{"formula": "β-quartz GeO2", "xc": "HSE03", "calculated energy gap [eV]": 5.10, "experimental value": "GeO2 (rutile, P42/mnm): band gap 4.68 eV (10 K, optical absorption)"}